Calculated properties

Calculations on InGa$_3$P$_3$Sb (#1) with PBEsol+D3(BJ) yield a CBM effective mass of 0.07 mₑ.
With LDA, we obtain for the (1 1 1) CaCl$_2$ surface (#225) (7.6 Å film) a surface energy per unit area of 0.31 J/m^2.
Calculations on a substitutional bismuth impurity at the cadmium site (site 2 of 3) in Cd$_5$ZnSe$_6$ (#146) (1 in 10) with B3LYP (remark: doubtful: the moment doesn't fit the electron count, so bands are partly filled on this k-mesh) yield a calculated largest eigenvalue gap in the neighborhood of the Fermi level of 1.800 eV, a calculated energy gap between occupied and unoccupied states of 0.000 eV, a net spin magnetic moment per cell of 0.741 Bohr magnetons and a maximum site-projected spin moment of 0.269 Bohr magnetons.
With LDA (VWN), we obtain for the (1 1 1) Ni surface (10.2 Å film) (remark: doubtful: it includes the strain energy of another functional's geometry) a surface energy per unit area of 2.48 J/m^2. Measurements on Ni (Fm-3m) find a mean surface energy of 2.28 J/m² (crystal-vapor).
With LDA (VWN)+U, we obtain for a two-dimensional (2D) nanosheet of MnPtS$_4$ (#10) (2 layers) a net magnetization of 0.50 μB per atom.
With LDA, we obtain for LaAu (#63) a calculated energy gap of 0.00 eV.
Calculations on a two-dimensional (2D) nanosheet of Sc$_3$Sb$_3$Se$_2$STe$_6$ with r2SCAN (remark: doubtful: it includes the strain energy of another functional's geometry) yield a ΔE$_{mix}$ vs. isostructural 2D ScSbSeTe$_2$ and 2D ScSbSTe$_2$ of 0.579 meV/atom.
With PBE, we obtain for Al$_2$B$_2$N$_3$P (#8) a density of states within about 0.2 eV of the Fermi energy of 0.226 states/eV per atom.
With PBE+D3(BJ), we obtain for a two-dimensional (2D) nanosheet of WMoTe$_4$ (#6) (2 layers) an electron work function of 4.42 eV.
Calculations on α-PbO (P4/nmm) with vdW-DF-C09 yield an enthalpy of formation of -1.20 eV/atom. Experiment gives it a formation enthalpy of -219 kJ/mol, or -1.13 eV/atom (litharge, 298 K).
With PET-OMAD-S (machine-learned potential), we obtain for Mg$_2$Zn$_2$STe$_3$ (#8) an enthalpy of formation of -0.70 eV/atom.
With PET-OMat-S (machine-learned potential), we obtain for Ag$_3$Zn (#12) a cell volume per atom of 17.1 Å³/atom.
Calculations on the (10-10) wurtzite HgTe surface (8.0 Å film) with MACE-MPA-0 (machine-learned potential) yield a surface energy per unit area of 0.09 J/m^2.
Calculations on the (1 0 0) α-PbO2-type TiO$_2$ surface (9.1 Å film) with r2SCAN yield a conduction band minimum below the vacuum level of 5.35 eV. When TiO2 (phase not stated) is measured, the electron affinity is 4.1 eV.
With PBEsol, we obtain for the (1 0 0) MnAs surface (#62) (5.4 Å film) a net magnetization of 1.42 μB per atom.
Calculations on TiSiO$_4$ (#13) with SevenNet-0 (machine-learned potential) yield a VRH shear modulus G of 83.32 GPa, an E$_{VRH}$ of 220.2 GPa and a VRH Poisson's ratio of 0.321.
Calculations on TlGaSeTe (#160) with PBE+D3(BJ) yield a density of states within about 0.2 eV of the Fermi energy of 0.114 states/eV per atom.
Calculations on neutral tin on the cadmium site in CdSnSi$_2$O$_6$ (#15) (40-atom cell) with r2SCAN yield a calculated largest eigenvalue gap in the neighborhood of the Fermi level of 2.978 eV and a calculated energy gap between occupied and unoccupied states of 2.978 eV.
With HSE06, we obtain for the (100) surface of Cu3BrI2 (Imm2) (8.5 Å film) an IP of 5.79 eV.
With PBEsol, we obtain for a neutral indium vacancy in Sc$_3$In$_2$N$_5$ (#166) (30-atom cell) a calculated largest eigenvalue gap in the neighborhood of the Fermi level of 1.559 eV and a calculated energy gap between occupied and unoccupied states of 0.000 eV.
Calculations on the (0 1 0) Nb$_2$O$_5$ surface (#59) (19.3 Å film) with PBEsol yield a calculated energy gap of 1.11 eV. In the lab, bulk Nb2O5 (Pbam) shows a band gap of 3.35 eV (powder, diffuse reflectance).
Calculations on the (1 1 0) zinc-blende ScN surface (5.1 Å film) with r2SCAN yield a mean nearest-neighbour distance of 2.036 angstrom, a height difference between the highest and lowest nuclei in the film of 3.295 angstrom and a minimum atomic pair distance r$_{min}$ of 2.015 angstrom.
Calculations on KNaAg$_2$Se$_2$ (#8) with PBE yield a crystallographic density D$_x$ of 4.369 g/cm3, a mean nearest-neighbour distance of 2.761 angstrom, an a of 17.68 angstrom, a b lattice parameter of 4.587 angstrom, a c of 9.766 angstrom and a β (conventional cell) of 123.2 °.
With PBE+D3(BJ), we obtain for a neutral tungsten vacancy (site 1 of 2) in WSeS (#12) (24-atom cell) an average outward relaxation of the first-neighbor shell around the defect of 0.000 angstrom and a max. displacement of host atoms of 0.478 angstrom.